r2SCAN meta-GGA run on (1 1 1)-oriented Ir5Si4 surface (No. 83) finished: specific surface energy = 1.08 J/m²
r²SCANh run on Ca7CuZn8O16 (P21) (remark: the magnetic order is undecided) finished: largest local moment = 0.68 μ_B, ferromagnetic stabilization energy relative to the lowest competing magnetic order = 5 meV per magnetic atom
r2SCAN meta-GGA run on Sc2Zr2Ge3Se (No. 63) finished: calculated energy band gap = 0.00 eV
G0W0 from r²SCAN run on lanthanum dioxycarbonate (La2O2(CO3)) (No. 15) finished: calculated electronic energy gap E_g in the G0W0 approximation = 6.49 eV
r2SCAN meta-GGA run on NbRh4Zn5 (Cmmm) finished: enthalpy of formation = -0.49 eV/atom
r²SCAN, against HSE06's band edges run on PdSiSe (No. 29), interstitial hydrogen atom (H_i) finished: formation energy of H_i⁺ at the VBM relative to H2 gas = 0.86 eV
r2SCAN meta-GGA run on MgSeO4·3H2O (No. 198) finished: modulus of rigidity (G) = 21 GPa, Young's modulus (Y) = 53 GPa
HSE06 hybrid DFT run on ZnInF3 (No. 221) finished: calculated energy band gap = 3.56 eV
r²SCANh run on Zn8Al8BiAs7S8 (Cm) finished: calculated E_g^SOC = 1.22 eV, density = 4.13 g/cm^3, E_compound − E_competing phases = 30 meV atom⁻¹
DFT (PBEsol) run on KHfTa2N4 (No. 164) finished: density = 10.91 g/cm^3, E_compound − E_competing phases = 95 meV atom⁻¹, Fermi-level density of states = 0.30 per eV per atom
r²SCAN+rVV10 run on (10-11)-oriented LaAl3C3 surface (No. 194) finished: specific surface energy = 1.70 J/m²
HSE06 hybrid DFT run on tetragonal zinc diphosphide finished: calculated energy band gap = 2.12 eV; vs experiment: band gap 2.22 eV (4.2 K, indirect absorption edge)
HSEsol run on CaBeC (No. 129) finished: density = 2.39 g/cm^3, E_compound − E_competing phases = 148 meV atom⁻¹
r²SCAN+rVV10 run on Ba4N2I (No. 10) finished: volume per atom = 34.1 Å³ per atom
r2SCAN meta-GGA run on (3 3 1)-oriented ScAuGe surface (No. 216) (remark: may be polar) finished: specific surface energy = 1.48 J/m²
HSE06 hybrid DFT run on Rb3Mg2BrCl6 (No. 139) finished: calculated minimum direct band gap = 5.91 eV